Compound; Space group; Case; Theory; Remark; Result; measured
RuN3O3Br; No. 186; using the FeN3O3Br cell parameters; HSE06+D3; doubtful; electron effective mass 9.28 mₑ; -
Pb2CrWO6; No. 225; [110] axis strained uniaxially by +1.6%; HSE06; -; magnetic moment 0.20 Bohr magnetons per atom; -
PuSe2; P4/nmm; +1.5% biaxial strain in the (001) plane, other dimensions held; LDA; -; "N(E) within ~0.2 eV of E_F 2.361 states/eV per atom; spin polarization near E_F 93.25 %; max. atomic spin moment m_s 4.842 Bohr magnetons"; -
SnSiO4; No. 65; -; LDA; -; theoretical direct band gap 2.489 eV; -
MgGeSbAs; No. 40; C2-type order, 58% pairs of dissimilar atoms; MACE-MPA-0 (machine-learned potential); -; "G_H 9.94 GPa; modulus of elasticity (Hill average) 27.70 GPa; largest normal-mode wavenumber at the simulation cell's Brillouin-zone center 365.1 cm⁻¹; relative energy vs. I212121 ordering 24.25 meV per atom; isotropic Poisson ratio (VRH) 0.393; longitudinal sound velocity v_l (polycrystalline) 3.667 km/s"; -
C10H6As4S4; Fmmm; -; r2SCAN+D3(BJ); -; "theoretical density 2.330 g/cm3; mean distance to the closest neighbouring atom 1.409 Å; mean first-shell distance ⟨R⟩ for the S site 1.346 Å"; -
C10H10O4S2; No. 2; under an applied pressure of 6 GPa; r2SCAN+D3(BJ); -; direction-averaged hole mass m_h (harmonic mean) 1.051 mₑ; -
Ca3Cd4In2; No. 12; -; vdW-DF; -; N(E) within ~0.2 eV of E_F 0.429 states/eV per atom; -
Cr2GaC MAX phase; -; [0001] axis strained uniaxially by +3%; r2SCAN; -; theoretical band gap E_g 0.00 eV; unstrained Cr2GaC (Cr2AlC type, P63/mmc): band gap 0 eV (a metal, no gap)
ScMnCl5; No. 15; moments aligned in the same direction; HSE06; -; theoretical band gap E_g 4.37 eV; -
C5H13N3O3; No. 2; ε_biax = +2% in the (001) plane; HSE06+D3(BJ); -; average volume per atom 9.2 Å3/atom; unstrained C5H13N3O3 (P-1): volume 9.02 Å³/atom (120 K, diffraction)
Cr3Fe; No. 223; -; HSE06; doubtful; average volume per atom 10.8 Å3/atom; -